Calculated properties

formula  space group  system  method  remark  result  experimental value
Ga4P2AsSb  No. 111  -  SevenNet-0 (machine-learned potential)  -  bulk modulus 61 GPa  -
HgBi3  No. 221  -  MACE-MPA-0 (machine-learned potential)  -  lowest optical phonon at the zone centre (negative if imaginary) -31.78 cm⁻¹  -
Zr3Ge3N8  No. 146  -  r²SCAN  -  volume 12.8 Å³ per atom  -
Nb3S4Se2  -  freestanding sheet  PW91  -  density of states within about 0.2 eV of the Fermi level 0.914 states/eV per atom  -
PtPdGe2  Pmn21  -1% uniaxial strain along [100]  GGA-PBE  -  longest distance from Pd to its first shell of neighbours 3.024 Å; mean transverse strain 0.368 %  -
In5P2As2Sb  No. 44  -  LDA  -  computed band gap 0.00 eV  -
TaNbP2  No. 187  -  GGA-PBE  -  formation energy -0.98 eV per atom  -
Ge3N4  I-43d  -  GGA-PBEsol  -  shear modulus (Hill average) 100.7 GPa; Young's modulus (Hill average) 256.6 GPa; elastic constant C11 263.0 GPa; elastic constant C12 152.8 GPa; elastic constant C44 150.6 GPa  Ge3N4 (Fd-3m): shear modulus 188 GPa (laser ultrasonics)
pyrite-type SiO2  No. 205  at 8 GPa  PET-OMAD-S (machine-learned potential)  -  volume 7.2 Å³ per atom  SiO2 (P3121) at ambient pressure: volume 12.56 Å³/atom (diffraction)
Cd2ZnTe3  No. 44  +1.5% strain applied along the [001] axis  bond-order (force field)  without LO-TO splitting  highest zone-center phonon 231 cm⁻¹  -
Zn2GaAl3O8  No. 8  -  GGA-PBEsol  doubtful: it includes the strain energy of another functional's geometry  formation energy -2.34 eV per atom  -
Si2CGe  No. 115  -  PET-OMAD-S (machine-learned potential)  without LO-TO splitting  highest zone-center phonon 639 cm⁻¹  -